Calculated properties

IrCoNiAl3 (P4mm) / PET-OMat-S (machine-learned potential) / lowest optical phonon at the zone centre (negative if imaginary) 114.5 cm⁻¹
Ga2SeTe2 (No. 166) / vdW-DF-cx / lowest optical phonon at the zone centre (negative if imaginary) -67.47 cm⁻¹
Ga2TeSe (R3m), at 3 GPa / PBEsol+D3 / lowest optical phonon at the zone centre (negative if imaginary) 50.82 cm⁻¹
NaAsSSe (No. 160) / PET-OMAD-S+D3(BJ) (machine-learned potential) / lowest optical phonon at the zone centre (negative if imaginary) 78.22 cm⁻¹
cesium cadmium bromide (No. 194), +1.8% shear strain between [11-20] and [1-100] / GGA-PBEsol / lowest optical phonon at the zone centre (negative if imaginary) 20.94 cm⁻¹ / mean electronic relative permittivity 3.569 / long-wavelength refractive index (mean over directions) 1.889; vs expt.: unstrained CsCdBr3 (P63/mmc): refractive index 1.76 (at 1000 nm, quoted in a review table)
Ge3Hf3N8 (No. 166) / SevenNet-l3i5 (machine-learned potential) / lowest optical phonon at the zone centre (negative if imaginary) -32.80 cm⁻¹
SiSn (P-3m1) / GGA-PBE / lowest optical phonon at the zone centre (negative if imaginary) 51.36 cm⁻¹
strontium cadmium iron oxide Sr3CdFe2O6 (No. 12) / PET-OMat-S (machine-learned potential) / lowest optical phonon at the zone centre (negative if imaginary) -56.49 cm⁻¹
BiSbSeTe2, nanosheet, +3.2% uniaxial strain in its plane, at right angles to a shortest lattice vector / GGA-PBE / lowest optical phonon at the zone centre (negative if imaginary) 36.98 cm⁻¹
InAl3Sb4 (Pmm2), -2.25% biaxial strain in the (100) plane / GGA-PBE / lowest optical phonon at the zone centre (negative if imaginary) 44.56 cm⁻¹
AgCuCoSn (Pmm2) / PET-OMat-S (machine-learned potential) / lowest optical phonon at the zone centre (negative if imaginary) 64.43 cm⁻¹
YPbPSe (P4/mmm) / GGA-PBE / lowest optical phonon at the zone centre (negative if imaginary) 35.45 cm⁻¹
BAlAsSb (Pmm2) / PET-OMat-S (machine-learned potential) / lowest optical phonon at the zone centre (negative if imaginary) 96.95 cm⁻¹
4H-silicon carbide, +0.5% uniaxial strain along [0001] / GGA-PBEsol / lowest optical phonon at the zone centre (negative if imaginary) 188.6 cm⁻¹ / mean electronic relative permittivity 7.194; vs expt.: unstrained SiC (4-layer polytype, P63mc): electronic permittivity 6.78 (along c, fit to measured refractive indices)
scandium indium nitride ScInN2 (No. 166) / MACE-MPA-0 (machine-learned potential) / lowest optical phonon at the zone centre (negative if imaginary) 93.11 cm⁻¹
rock-salt lead telluride, +1% biaxial strain in the (001) plane / GGA-PBEsol / lowest optical phonon at the zone centre (negative if imaginary) 30.42 cm⁻¹